Calculated properties

| formula | symmetry | system | functional | remark | result | measured |
|---|---|---|---|---|---|---|
| ScOsB2 | Pnma | (210) surface | r²SCAN | - | γ_surf 2.41 J/m² | - |
| Zn2NiSeO6 | R3 | - | r2SCAN+U | - | compression modulus 180 GPa | - |
| CdZn4Se4S | I-4 | - | HSE | - | calculated Eg 2.32 eV | - |
| Ag2GaAlSe4 | I-4 | - | PBEsol, with HSE06's band energies | - | n-type weighted mobility μn(md*/m0)^(3/2) 44 cm² V⁻¹ s⁻¹; electron mobility μe in the [001] direction 820 cm² V⁻¹ s⁻¹ | - |
| Sc6Se2S3 | C2/m | - | GGA-PBEsol | - | ΔEf -1.72 eV atom⁻¹ | - |
| monoclinic Gd2O3 | C2/m | - | HSE06, on the structure from r2SCAN | - | HSE06 electronic dielectric constant 4.05 | Gd2O3 (phase not stated): electronic permittivity = 4.4 (from n squared) |
| Fe7Pt6 | R-3m | (11-20) surface | r²SCAN | - | γ_surf 1.96 J/m² | - |
| BaCoTeO6 | P312 | - | r2SCAN+U | without scattering by spins | lattice thermal conductivity along the a axis at 300 K from the Boltzmann transport equation with r2SCAN+U 7.48 W/(m·K); r2SCAN+U phonon thermal conductivity in the b direction at 300 K from the Boltzmann transport equation 6.40 W/(m·K); κL along c at 300 K (r2SCAN+U, phonon BTE) 4.26 W/(m·K); lattice thermal conductivity along the most conductive direction at 300 K (BTE, r2SCAN+U) 7.48 W/(m·K); r2SCAN+U BTE mean phonon thermal conductivity at 300 K neglecting phonon-isotope scattering 6.09 W/(m·K) | - |
| Zr3TiN4 | R-3m | - | GGA-PBEsol | - | compression modulus 273 GPa | - |
| Na3TeF | Pm-3m | - | HSE | - | calculated Eg 3.28 eV | - |
| Ba2In2Se5 | Pbca | (101) surface | r²SCAN | perhaps lowered by a distortion | γ_surf 0.49 J/m² | - |
| MgRhP | P-62m | (11-21) surface | r²SCAN | - | γ_surf 1.10 J/m² | - |
| GeV2O6 | P42/mnm | - | r2SCAN+U | - | ρ 5.18 g/cm3; energy relative to the most stable decomposition products 2 meV/atom | - |
| V2O4F | Cc | - | r2SCAN+U | - | ρ 3.09 g/cm3; energy relative to the most stable decomposition products 61 meV/atom | - |
| KSnO2 | P21/c | - | r2SCAN+rVV10 | - | V/N 17.4 Å³ per atom | - |
| LiSi2N3 | Cmc21 | - | G0W0 with the Bethe-Salpeter equation (from r2SCAN) | estimated for the indirect exciton, with the direct one at 7.18 eV | calculated Eg^opt (G0W0+BSE) 6.73 eV | optical gap = 6.4 eV (the energy of exciton creation, at an unstated temperature, by diffuse reflectance) |
| InGa2AlO6 | Pna21 | - | r²SCAN | - | V/N 10.8 Å³ per atom | - |
| CaPr2Cu4P4 | P-3m1 | - | r²SCAN | - | photon-energy span of the hyperbolic band 0.00 eV; C*ab 3; L* value 73.7; a* (redness/greenness) 1; yellowness (b*) 3; integrated solar absorptance A_sol of an optically flat surface 55 % | - |
| InSb4Te7 | P-3m1 | - | r²SCAN | - | rms electron velocity at the Fermi level 3.14 10⁵ m/s; plasma frequency ωp along a 1.64 eV; intraband plasma frequency for b-axis polarisation 1.64 eV; plasma frequency ωp along c 1.46 eV; r2SCAN mean in-plane plasma frequency ωp,∥ 1.64 eV | - |
| Ba4BiAsO | I4mm | (101) surface | r2SCAN+rVV10 | - | γ_surf 0.59 J/m² | - |
| Sb2S3 | P21/c | - | r2SCAN+rVV10 | - | κph,a (300 K, r2SCAN BTE) 1.89 W/(m·K); b-axis lattice thermal conductivity at 300 K from the Boltzmann transport equation with r2SCAN 0.75 W/(m·K); c-axis lattice thermal conductivity at 300 K from the Boltzmann transport equation with r2SCAN 2.97 W/(m·K); Λ at κ_cum/κL = 0.5 (r2SCAN phonon BTE, 300 K) 21.2 nm; isotopically pure average lattice thermal conductivity at 300 K (r2SCAN, BTE) 1.93 W/(m·K); four-phonon scattering fraction for heat-carrying modes at 300 K from the Boltzmann transport equation with r2SCAN 9.5 % | Sb2S3 (Pnma): thermal conductivity = 1.3 W/(m K) (300 K) |
| Hg3BeTe4 | I-42m | - | r2SCAN+rVV10 | - | compression modulus 47 GPa | - |
| Bi2TiO5 | Cmc21 | - | HSE | - | calculated min. direct gap 3.92 eV | - |
| Sc3Ni2Zn9 | Immm | - | phonons alone in r2SCAN, at 300 K | - | r2SCAN electron mean free path at 300 K, including any spin-orbit correction 4.0 nm; resistivity due to electron-phonon scattering at 300 K 37.49 μΩ·cm | - |
| Fe6Ge2B | P-62m | - | Meep, on r2SCAN | - | WGP ER (λ = 248 nm) 33.8 dB; WGP transmission T (λ = 248 nm) 44 % | - |
| Y4PtIn | F-43m | (311) surface | r²SCAN | - | γ_surf 1.20 J/m² | - |
| Zr5TaC6 | C2/m | - | r²SCAN | - | ΔEf -0.98 eV atom⁻¹ | - |
| MgAl2S4 | P-3m1 | (0001) surface | r2SCAN+rVV10 | - | ionization energy 5.61 eV | - |
| W3Mo | Fm-3m | - | the Boltzmann equation for a metal (on r2SCAN's electron-phonon coupling, with PBEsol's spin-orbit correction) | - | r2SCAN electron mean free path at 300 K, including any spin-orbit correction 17.0 nm; resistivity due to electron-phonon scattering at 300 K 6.57 μΩ·cm; electrical resistivity of a square nanowire 8 nm wide at 300 K (r2SCAN, with any SOC correction) 20.5 μΩ·cm; Drude relaxation time at 300 K (r2SCAN, with any spin-orbit correction) 17.4 fs; maximum-to-minimum directional resistivity ratio from r2SCAN with any spin-orbit coupling correction 1.00; electrical resistivity due to phonon scattering at 300 K in the direction of highest conductivity (r²SCAN plus any spin-orbit coupling correction) 6.57 μΩ·cm | - |
| Mg2ZnN2 | I4/mmm | - | r2SCAN, quasi-harmonic to first order | - | axial thermal expansivity (1/c)(dc/dT) at 300 K from the r2SCAN meta-GGA 4.1 10⁻⁶/K | - |
| Zr2TaC | R-3m | - | isotropic Eliashberg theory in r2SCAN | - | r2SCAN superconducting transition temperature from isotropic Eliashberg theory 5.3 K | - |
| Cd2GeS4 | I-4 | (103) surface | r²SCAN | may be polar | γ_surf 0.59 J/m² | - |